When ordered VS1.5Se0.5 (space group P-6m2) is calculated with SevenNet-0 (machine-learned potential) (remark: doubtful: it includes the strain energy of another functional's geometry), the ΔEf is -0.8 eV per atom.
When ZrWN2 (space group P-3m1) is calculated with SevenNet-l3i5 (machine-learned potential), the ΔEf is -0.7 eV per atom.
When ordered In0.25Ga0.75S (space group P3m1) is calculated with PBE+D3(BJ), the volume per atom is 23 A^3/atom.
When YScIn2N4 (space group Pm) is calculated with DFT (r2SCAN), the hole effective mass (harmonic mean over directions) is 0.646 m_e.
When ordered InSb0.6As0.4 (space group I-4m2) (-1.5% (001) biaxial strain) is calculated with vdW-DF2, the average in-plane stress (tensile positive) is -0.710 GPa.
When Ga3InAs4 (space group Cm) is calculated with DFT (PBE), the average nearest-neighbor distance at the 4-coordinate As site is 2.538 Å.
When CdCePd (space group P-62m) is calculated with DFT (PBEsol), the ΔEf is -0.5 eV per atom.
We ran DFT (PBE) on Hf2SnO6 (space group P-3m1) and found that its density is 9.540 g/cm³, its average nearest-neighbor distance ⟨dNN⟩ is 2.195 Å, its lattice parameter a is 3.566 Å, its c-axis lattice parameter is 9.038 Å and its average nearest-neighbor distance at the 8-coordinate Sn site is 2.226 Å.
When HfVCd (space group I4mm) is calculated with DFT (r2SCAN) (remark: doubtful: it includes the strain energy of another functional's geometry), the ΔEf is 0.2 eV per atom.
We ran DFT (PBE) on wurtzite GaP and found that its calculated min. direct gap is 1.283 eV. Measurements on GaP (P63mc) find a band gap of 2.19 eV (nanostructure, film, 10 K, photoluminescence excitation).
When ordered Ga0.5Al0.5N (space group Pmn2_1) is calculated with PET-OMat-S (machine-learned potential), the volume per atom is 11 A^3/atom.
When ordered In0.5Ga0.5Se0.75Te0.25 (space group P3m1) (+2.4% [11-20]/[0001] shear strain) is calculated with PBE+D3(BJ), the average nearest-neighbor distance ⟨dNN⟩ is 2.604 Å, the minimum first-shell coordination distance d_min of Te is 2.790 Å and the longest Te bond length in the first coordination shell is 2.793 Å.
We ran PBE+D3(BJ) on CdZn5Te6 (space group Amm2) and found that its calculated Eg is 0.0 eV.
We ran DFT (PBE) on BaClBr (space group P4/nmm) and found that its density is 4.227 g/cm³, its average nearest-neighbor distance ⟨dNN⟩ is 3.175 Å, its lattice parameter a is 4.920 Å, its c-axis lattice parameter is 8.201 Å and its average nearest-neighbor distance at the 4-coordinate Cl site is 3.113 Å. Measurements on BaClBr (Pnma) find a density of 4.5 g/cm³ (Eu-doped).
When Y4AsO4Cl (space group P2/m) (+1% axial strain in the [010] direction) is calculated with DFT (r2SCAN), the volume per atom is 17 A^3/atom.
We ran WC+SOC on Pd5AuSn2 (space group Amm2) (pressurized to 4 GPa) and found that its average DOS within approximately ±0.2 eV of the Fermi level is 0.362 states/eV per atom.